DFT results

r2SCANh run on BaCaTi2O6 (#123) finished: calculated minimum direct energy gap = 3.152 eV
PBEsol+U run on CSiO4 (#65) finished: calculated bandgap energy = 1.6 eV
PBE+D3(BJ) run on Ti2SSe3, atomically thin sheet finished: calculated bandgap energy = 0.0 eV
rSCAN run on SbO2F (P4/mmm) finished: mean atomic volume = 15 A^3/atom
DFT-LDA run on LiPbAlP2 (#47) finished: enthalpy of formation = 0.0 eV atom⁻¹
DFT-LDA run on Sr2FeCuO6 (Fm-3m) finished: mean density of states in a window of roughly ±0.2 eV centred on EF = 0.478 states/eV per atom, spin polarisation near the Fermi level = -34.83 %, largest local spin magnetic moment μ_spin = 2.331 μB
SevenNet-0 (machine-learned potential) run on Al4AsN3 (P-43m) finished: enthalpy of formation = -0.8 eV atom⁻¹
GGA-PBE run on HfNb2N3 (#10), at 5 GPa finished: mean atomic volume = 11 A^3/atom
GGA-PBEsol run on CsVBr3 (#194), ε_biax = -1.5% in the (0001) plane finished: mean atomic volume = 30 A^3/atom [measured: unstrained CsVBr3 (P63/mmc): volume 31.36 Å³/atom (diffraction)]
PBEsol+U run on CrGaS2Cl2, atomically thin sheet, cell parameters taken from CrGaS2Br2 (remark: doubtful) finished: VBM depth below vacuum = 6.6 eV
r2SCAN+D3(BJ) run on InGaAl2N4 (#111) finished: harmonic average of the effective mass of holes over crystal directions = 0.527 m_e
DFT-LDA run on cubic Rb3Bi (#225), cell parameters taken from Cs3Bi (remark: doubtful) finished: mean density of states in a window of roughly ±0.2 eV centred on EF = 0.036 states/eV per atom
GGA-PBE run on rock-salt InN (#225), uniaxial ε_[001] = +1.6%, ε⊥ = 0 finished: mean nearest-neighbour (NN) spacing = 2.354 Å, minimum first-shell coordination distance d_min of In = 2.354 Å, maximum first-shell In–neighbour separation r_max = 2.392 Å
r²SCAN run on Ge5HfN8 (#82) finished: effective mass of electrons = 0.25 m_e
MACE-MPA-0 (machine-learned potential) run on Pd4GeSi (#12), ε_biax = -2.4% in the (001) plane (remark: doubtful) finished: mean atomic volume = 16 A^3/atom
r²SCAN run on Cu2CoSnS4 (#42) finished: largest local spin magnetic moment μ_spin = 2.190 μB
rigid-ion Morse (force field) run on SrZrO3 (#63) finished: mean atomic volume = 14 A^3/atom [measured: SrZrO3 (Pnma): volume 13.79 Å³/atom (diffraction)]
GGA-PBE run on IrCo2Al6 (#123), at 4 GPa finished: mean density of states in a window of roughly ±0.2 eV centred on EF = 0.429 states/eV per atom
HSE06@PBE run on SnSiO4 (#3), ε_[010] = -1%, uniaxial finished: calculated minimum direct energy gap = 4.035 eV
r²SCAN run on zircon-type LuVO4 (I41/amd), +4.5% uniaxial strain along [001], other dimensions held finished: calculated minimum direct energy gap = 3.191 eV [measured: unstrained LuVO4 (I41/amd): band gap 3.8 eV (single crystal)]
PET-OMat-S (machine-learned potential) run on Nb3WO8 (#12), ε_biax = -2.25% in the (001) plane finished: strain energy per atom = 8.266 meV/atom, average in-plane normal stress (+ tensile, − compressive) = -4.754 GPa
GGA-PBE run on FePt2Ni (#47), ε_[001] = -1.2%, uniaxial finished: total magnetic moment per atom = 1.0 μ_B/atom
GGA-PBE run on Na2Li2OSe (#166) (remark: doubtful) finished: lowest zone-center optical phonon frequency (negative if imaginary) = -222.7 1/cm
GGA-PBEsol run on B2 CoFe (#221), ε_[110] = -1%, uniaxial finished: calculated bandgap energy = 0.0 eV [measured: unstrained CoFe (phase not stated): band gap 0 eV (metallic, no gap)]
GGA-PBE run on rutile NbO2 (P42/mnm) finished: mean density of states in a window of roughly ±0.2 eV centred on EF = 0.485 states/eV per atom
PET-OMat-S (machine-learned potential) run on C16 Zr2Fe, ε_[100] = +0.5%, uniaxial finished: strain energy per atom = 0.097 meV/atom, stress along the uniaxial loading direction (positive for tension) = 0.285 GPa
PBE+D3(BJ) run on Bi4Sb2Te5Se (#156) finished: enthalpy of formation = -0.2 eV atom⁻¹
HSE06@PBE run on rock-salt SrO (#225) finished: calculated minimum direct energy gap = 5.127 eV [measured: smallest direct gap 5.79 eV (NaCl structure, 2 K, at X)]
GFN1-xTB (tight binding) run on Al2PAs (#156), ε_biax = -2% in the (0001) plane finished: mean atomic volume = 21 A^3/atom
SevenNet-l3i5 (machine-learned potential) run on CdZnO2 (#156), ε_[0001] = -2%, uniaxial finished: strain energy per atom = 1.876 meV/atom, stress along the uniaxial loading direction (positive for tension) = -1.962 GPa
PBE+D3(BJ) run on HfZrCl8 (#2), ε_biax = -3.6% in the (100) plane finished: strain energy per atom = 4.527 meV/atom, average in-plane normal stress (+ tensile, − compressive) = -0.725 GPa
PET-MAD-S 1.6 (machine-learned potential) run on W2Mo (#69), ε_[010] = -0.75%, uniaxial finished: mean atomic volume = 16 A^3/atom